Calculations on trigonal LiCsI2 (P-3m1) with MACE-MPA-0 (machine-learned potential) (remark: without LO-TO splitting) yield a top zone-centre optical mode of 214 cm-1.
Calculations on tetragonal BiNb (I41md) (+1.6% biaxial strain in the (001) plane, other dimensions held) with LDA (remark: without LO-TO splitting) yield a top zone-centre optical mode of 200 cm-1.
With GGA-PBEsol, we obtain for tetragonal hafnium dioxide (HfO2) (P42/nmc) (-1.6% uniaxial strain along [100]) (remark: without LO-TO splitting) a top zone-centre optical mode of 673 cm-1. Experiment gives unstrained HfO2 (monoclinic, P21/c) a highest zone-centre phonon of 774 cm⁻¹ (highest Raman-active mode, Raman spectroscopy).
With LAK, we obtain for rock-salt cesium chloride (Fm-3m) (remark: without LO-TO splitting) a top zone-centre optical mode of 116 cm-1. Experimentally, CsCl (Pm-3m) has a highest zone-centre phonon of 101 cm⁻¹ (film, far-infrared transmission).
With PET-MAD-S 1.6+D3(BJ) (machine-learned potential), we obtain for monoclinic Co2GeSi (P21) (-1.2% uniaxial strain along [001]) (remark: without LO-TO splitting) a top zone-centre optical mode of 440 cm-1.
Calculations on trigonal Ge3Si (P3m1) (-1.5% uniaxial strain along [0001], other dimensions held) with Tersoff (force field) (remark: without LO-TO splitting) yield a top zone-centre optical mode of 440 cm-1.
With GGA-PBEsol, we obtain for Y2Sc3N5 (Immm) (remark: without LO-TO splitting) a top zone-centre optical mode of 622 cm-1.
Calculations on Na6SbBi (P-6m2) (-1% uniaxial strain along [0001]) with GGA-PBEsol (remark: without LO-TO splitting) yield a top zone-centre optical mode of 204 cm-1.